Computed values

According to GGA-PBEsol, tetragonal ordered Cs0.5Na0.5I [P4/nmm, tetragonal] has a calculated energy band gap of 3.36 eV.

According to r²SCAN, monoclinic RbCN has a directionally averaged hole effective mass (harmonic mean) of 2.183 m_e.

According to GGA-PBEsol, orthorhombic K2PdO2 [Immm, orthorhombic] has a calculated energy band gap of 1.41 eV.

At the PBEsol+D3 level, Cd4Se3O [P-43m] shows a calculated energy band gap of 0.00 eV.

According to PET-OMAD-S (machine-learned potential), chalcopyrite AgAlS2 [I-42d, tetragonal] has a V/N of 20.7 A^3/atom. When it is measured, the volume is 20.80 Å³/atom (diffraction).

According to HSE, orthorhombic LaCo3Pd2 [Cmmm, orthorhombic] has a calculated energy band gap of 0.00 eV.

According to GGA-PBEsol, SiGe9 [I-4m2] (+0.8% uniaxial strain along [110]) has a calculated Eg (direct) of 0.173 eV.

At the GGA-PBEsol level, L12 Fe3Ge (+0.8% equibiaxial strain in (001)) shows a V/N of 11.5 A^3/atom. Experimentally, unstrained Fe3Ge (P63/mmc) has a volume of 12.21 Å³/atom (diffraction).